DFT results

Within DFT (r2SCAN), HgCo2O4 (space group Fd-3m) (no spin) is found to have a cell volume per atom of 10.6 Å³/atom.
Mg2ZnN2 (space group I4/mmm) was studied in BEEF-vdW, where its cell volume per atom equals 16.6 Å³/atom.
Within r2SCAN+D4, WIrGa (space group F-43m) is found to have a cell volume per atom of 17.0 Å³/atom.
Eu3Pb (space group Pm-3m) was studied in DFT (r2SCAN), where its cell volume per atom equals 33.0 Å³/atom.
α-HC(NH2)2SnI3 (space group Amm2) was studied in DFT (r2SCAN), where its cell volume per atom equals 21.4 Å³/atom. As measured, it has a volume of 21.13 Å³/atom (340 K, diffraction).
Within DFT (r2SCAN), AgBiS2 (space group I41/amd) is found to have a cell volume per atom of 22.5 Å³/atom. Experimentally, AgBiS2 (P-3m1) has a volume of 22.79 Å³/atom (diffraction).
Within r2SCAN+rVV10, BiAsPoS2 (space group P21/c) is found to have a cell volume per atom of 27.9 Å³/atom.
LiCuS (space group F-43m) was studied in HSEsol, where its cell volume per atom equals 13.9 Å³/atom.
Within DFT (r2SCAN), Lu2Fe14Co3 (space group R-3m) is found to have a cell volume per atom of 13.3 Å³/atom.
Li3GaI6 (space group C2/m) was studied in r2SCAN+rVV10, where its cell volume per atom equals 37.0 Å³/atom.
double perovskite Cs2NaBiF6 was studied in DFT (r2SCAN), where its cell volume per atom equals 19.2 Å³/atom. In experiments on it, the volume is 19.40 Å³/atom (diffraction).
CsLiCd3S4 (space group R3m) was studied in DFT (r2SCAN), where its cell volume per atom equals 25.7 Å³/atom.
Within DFT (r2SCAN), LaMnO(BO3) (space group Pnma) is found to have a cell volume per atom of 12.2 Å³/atom.
Gd2Ni5Cu8Al4 (space group C2/m) was studied in DFT (r2SCAN), where its cell volume per atom equals 13.6 Å³/atom.
Mg2SbN3 (space group P42/mnm) was studied in r2SCANh, where its cell volume per atom equals 14.0 Å³/atom.
Sr2Ca3Pb3 (space group P63/mcm) was studied in r2SCAN+rVV10, where its cell volume per atom equals 35.5 Å³/atom.
Within DFT (r2SCAN), RbCaZr2F11 (space group Cm) is found to have a cell volume per atom of 15.4 Å³/atom.
Sr2CaF6 (space group P-3m1) was studied in DFT (r2SCAN), where its cell volume per atom equals 15.3 Å³/atom.
Ba2CoF6 (space group I4/mmm) was studied in DFT (r2SCAN), where its cell volume per atom equals 15.1 Å³/atom.
Within HSEsol, GeS2-II is found to have a cell volume per atom of 23.4 Å³/atom. When GeS2 (I-42d) is measured, the volume is 22.88 Å³/atom (diffraction).
Within DFT (r2SCAN), TaZn3 (space group Pm-3m) (spin-unpolarized) is found to have a cell volume per atom of 14.7 Å³/atom.
Within DFT (PBE), LuCo4B (space group P6/mmm) is found to have a cell volume per atom of 12.1 Å³/atom.
monoclinic Li2MnO3 was studied in DFT (r2SCAN), where its cell volume per atom equals 8.2 Å³/atom. Experiment gives it a volume of 8.24 Å³/atom (diffraction).
Cs3PdSb (space group I-43m) was studied in r2SCAN+rVV10, where its cell volume per atom equals 41.8 Å³/atom.